First-principles data

We ran PET-OMat-S (machine-learned potential) on Pd$_2$TeSe (#187) and found that its volume is 20 Å³/atom. When MnCoSn2 (Fm-3m) is calculated with DFT-PBEsol (remark: not the ground state), the volume is 16 Å³/atom. We ran DFT-PBEsol on Na4BrCl3 (Pm-3m) and found that its volume is 23 Å³/atom. We ran MACE-MPA-0+D3(BJ) (machine-learned potential) on Y$_4$CaCdSe$_8$ (#216) and found that its volume is 29 Å³/atom. We ran DFT (LDA) on CuAu-I GaAlAs$_2$ and found that its volume is 22 Å³/atom. We ran PET-MAD-S 1.6 (machine-learned potential) on khatyrkite (Al$_2$Cu) and found that its volume is 14 Å³/atom. In the lab, it shows a volume of 14.96 Å³/atom (diffraction). We ran rVV10+SOC on galena (PbS) and found that its volume is 27 Å³/atom. Measurements on PbS (Fm-3m) find a volume of 25.86 Å³/atom (120 K, diffraction). We ran SevenNet-l3i5 (machine-learned potential) on RbHInBP$_2$O$_9$ (#2) and found that its volume is 13 Å³/atom. When In$_4$AsP$_2$N (#111) is calculated with GFN1-xTB (tight binding), the volume is 24 Å³/atom. We ran PBE+rVV10L on AlBP2 (P-4m2) and found that its volume is 16 Å³/atom. We ran DFT-PBEsol on AlGaMgO$_4$ (#74) and found that its volume is 10 Å³/atom. When La$_3$Sc (#44) is calculated with DFT-PBEsol, the volume is 32 Å³/atom.